{"compound": "ZnVO2S", "space_group": "P4/mmm", "method": "MACE-MPA-0 (machine-learned potential)", "isotropic shear modulus μ (Hill approximation) [GPa]": 47.08, "Hill Young's modulus EH [GPa]": 123.0, "C11 [GPa]": 376.5, "C12 [GPa]": 59.89, "C13 [GPa]": 24.72, "C33 [GPa]": 123.2}
{"compound": "hexagonal CdSe", "method": "PBE+D3", "isotropic shear modulus μ (Hill approximation) [GPa]": 11.51, "Hill Young's modulus EH [GPa]": 32.12, "C11 [GPa]": 67.30, "C12 [GPa]": 46.44, "C13 [GPa]": 38.93, "experimental value": "shear modulus = 15.3 GPa, Young's modulus = 42 GPa, C11 = 74.1 GPa (hexagonal, single crystal, constant electric field), C12 = 46.1 GPa, C13 = 39.26 GPa (wurtzite, single crystal, 298 K, adiabatic)"}
{"compound": "Cd8SSe4Te3", "space_group": "P3m1", "method": "Stillinger-Weber (force field)", "isotropic shear modulus μ (Hill approximation) [GPa]": 25.92, "Hill Young's modulus EH [GPa]": 66.05, "C11 [GPa]": 82.86, "C12 [GPa]": 31.89, "C13 [GPa]": 29.38, "C33 [GPa]": 91.74}
{"compound": "AgNaO", "space_group": "P4/mmm", "method": "SevenNet-0 (machine-learned potential)", "isotropic shear modulus μ (Hill approximation) [GPa]": 26.50, "Hill Young's modulus EH [GPa]": 67.78, "C11 [GPa]": 64.23, "C12 [GPa]": 21.76, "C13 [GPa]": 27.82, "C33 [GPa]": 257.0}
{"compound": "Al2PAs", "space_group": "R3m", "method": "GFN1-xTB (tight binding)", "isotropic shear modulus μ (Hill approximation) [GPa]": 33.58, "Hill Young's modulus EH [GPa]": 86.64, "C11 [GPa]": 122.0, "C12 [GPa]": 47.34, "C13 [GPa]": 38.14, "C33 [GPa]": 127.7}
{"compound": "W2TiRuO8", "space_group": "P2/m", "method": "SevenNet-l3i5 (machine-learned potential)", "remark": "doubtful: it relaxed to a cell whose proportions differ from the given one's by over 8%", "isotropic shear modulus μ (Hill approximation) [GPa]": 58.72, "Hill Young's modulus EH [GPa]": 161.2}
{"compound": "In6N5P", "space_group": "Cm", "method": "GFN1-xTB (tight binding)", "isotropic shear modulus μ (Hill approximation) [GPa]": 23.80, "Hill Young's modulus EH [GPa]": 64.28}
{"compound": "Hf3S4Se2", "space_group": "P-3m1", "method": "SevenNet-0+D3(BJ) (machine-learned potential)", "isotropic shear modulus μ (Hill approximation) [GPa]": 24.83, "Hill Young's modulus EH [GPa]": 62.36, "C11 [GPa]": 121.8, "C12 [GPa]": 36.36, "C13 [GPa]": 16.38, "C33 [GPa]": 47.97}
{"compound": "ZrCd3", "space_group": "I4/mmm", "method": "PET-OMAD-S (machine-learned potential)", "isotropic shear modulus μ (Hill approximation) [GPa]": 29.87, "Hill Young's modulus EH [GPa]": 79.90, "C11 [GPa]": 122.8, "C12 [GPa]": 56.31, "C13 [GPa]": 74.54, "C33 [GPa]": 87.22}
{"compound": "ZrTaCl6", "space_group": "Fm-3m", "method": "SevenNet-0 (machine-learned potential)", "isotropic shear modulus μ (Hill approximation) [GPa]": 19.71, "Hill Young's modulus EH [GPa]": 49.61, "C11 [GPa]": 97.11, "C12 [GPa]": 2.75, "C44 [GPa]": 9.97, "Poisson's ratio νH in the Hill approximation": 0.258}
{"compound": "InGaSSe", "space_group": "P-6m2", "method": "SevenNet-l3i5+D3(BJ) (machine-learned potential)", "isotropic shear modulus μ (Hill approximation) [GPa]": 13.08, "Hill Young's modulus EH [GPa]": 34.85, "C11 [GPa]": 75.00, "C12 [GPa]": 34.65, "C13 [GPa]": 14.40, "C33 [GPa]": 48.63}
{"compound": "MnZn3SeTe3", "space_group": "Amm2", "method": "PET-OMat-S (machine-learned potential)", "isotropic shear modulus μ (Hill approximation) [GPa]": 17.82, "Hill Young's modulus EH [GPa]": 47.08, "Poisson's ratio νH in the Hill approximation": 0.321, "speed of sound (longitudinal, polycrystalline) [km/s]": 3.608, "polycrystalline shear wave velocity [km/s]": 1.853, "elastic-constant Debye temperature TD [K]": 202.2}
{"compound": "Mn2Al2PbSi", "space_group": "P4mm", "method": "MACE-MPA-0 (machine-learned potential)", "isotropic shear modulus μ (Hill approximation) [GPa]": 43.69, "Hill Young's modulus EH [GPa]": 110.9, "C11 [GPa]": 142.4, "C12 [GPa]": 27.43, "C13 [GPa]": 53.03, "C33 [GPa]": 180.2}
{"compound": "Hf2Ti2VN5", "space_group": "R-3m", "method": "PET-OMAD-S (machine-learned potential)", "isotropic shear modulus μ (Hill approximation) [GPa]": 149.9, "Hill Young's modulus EH [GPa]": 378.0, "C11 [GPa]": 450.1, "C12 [GPa]": 149.9, "C13 [GPa]": 190.8, "C33 [GPa]": 406.8}
{"compound": "hexagonal CdTe", "method": "DFT-PBE", "isotropic shear modulus μ (Hill approximation) [GPa]": 12.92, "Hill Young's modulus EH [GPa]": 34.49, "C11 [GPa]": 53.05, "C12 [GPa]": 28.19, "C13 [GPa]": 22.35, "experimental value": "CdTe (F-43m): shear modulus = 14.2 GPa; CdTe (zincblende, F-43m): Young's modulus = 37 GPa"}
{"compound": "RhPtCo3Al10", "space_group": "Pm", "method": "MACE-MPA-0 (machine-learned potential)", "isotropic shear modulus μ (Hill approximation) [GPa]": 66.87, "Hill Young's modulus EH [GPa]": 172.2}
{"compound": "Fe2Co3Pd3", "space_group": "P4mm", "method": "EAM (force field)", "isotropic shear modulus μ (Hill approximation) [GPa]": 53.51, "Hill Young's modulus EH [GPa]": 146.1, "C11 [GPa]": 237.7, "C12 [GPa]": 141.1, "C13 [GPa]": 168.8, "C33 [GPa]": 195.3}
{"compound": "Ge3As4", "space_group": "P31c", "method": "MACE-MPA-0 (machine-learned potential)", "isotropic shear modulus μ (Hill approximation) [GPa]": 14.54, "Hill Young's modulus EH [GPa]": 38.84, "C11 [GPa]": 58.66, "C12 [GPa]": 31.61, "C13 [GPa]": 23.84, "C33 [GPa]": 80.08}
{"compound": "InBAsBi", "space_group": "R3m", "method": "PET-MAD-S 1.6 (machine-learned potential)", "isotropic shear modulus μ (Hill approximation) [GPa]": 36.32, "Hill Young's modulus EH [GPa]": 90.44, "C11 [GPa]": 104.2, "C12 [GPa]": 32.96, "C13 [GPa]": 29.69, "C33 [GPa]": 143.4}
{"compound": "cubic spinel CdIn2O4", "method": "SevenNet-0+D3(BJ) (machine-learned potential)", "isotropic shear modulus μ (Hill approximation) [GPa]": 38.67, "Hill Young's modulus EH [GPa]": 105.9, "C11 [GPa]": 168.4, "C12 [GPa]": 117.9, "C44 [GPa]": 51.46, "Poisson's ratio νH in the Hill approximation": 0.369}
{"compound": "diamond-cubic Si", "space_group": "Fd-3m", "system": "pressurized to 8 GPa", "method": "PBE+D3(BJ)", "isotropic shear modulus μ (Hill approximation) [GPa]": 64.37, "Hill Young's modulus EH [GPa]": 165.1, "C11 [GPa]": 189.7, "C12 [GPa]": 95.06, "C44 [GPa]": 79.12, "experimental value": "Si (Fd-3m) at ambient pressure: shear modulus = 65.97 GPa (298 K), Young's modulus = 165 GPa, C12 = 63 GPa (single crystal), C44 = 79.6 GPa (single crystal, 298 K, adiabatic); Si (diamond, Fd-3m): C11 = 165.77 GPa (298 K, p-type, 410 ohm cm, ultrasound)"}
{"compound": "NiCu2", "space_group": "Fm-3m", "method": "DFT-PBE", "isotropic shear modulus μ (Hill approximation) [GPa]": 9.60, "Hill Young's modulus EH [GPa]": 28.04, "C11 [GPa]": 122.6, "C12 [GPa]": 112.2, "C44 [GPa]": 14.44}
{"compound": "β-HgS", "space_group": "F-43m", "method": "Stillinger-Weber (force field)", "isotropic shear modulus μ (Hill approximation) [GPa]": 24.21, "Hill Young's modulus EH [GPa]": 64.98, "C11 [GPa]": 92.76, "C12 [GPa]": 56.49, "C44 [GPa]": 29.37, "Poisson's ratio νH in the Hill approximation": 0.342, "experimental value": "C11 = 81.3 GPa (β, 300 K), C12 = 62.2 GPa (β, 300 K), C44 = 26.4 GPa (β, 300 K)"}
{"compound": "Ti4InAlN2", "space_group": "P-6m2", "method": "PET-OMAD-S (machine-learned potential)", "isotropic shear modulus μ (Hill approximation) [GPa]": 92.82, "Hill Young's modulus EH [GPa]": 228.6, "C11 [GPa]": 260.1, "C12 [GPa]": 78.09, "C13 [GPa]": 84.68, "C33 [GPa]": 261.5}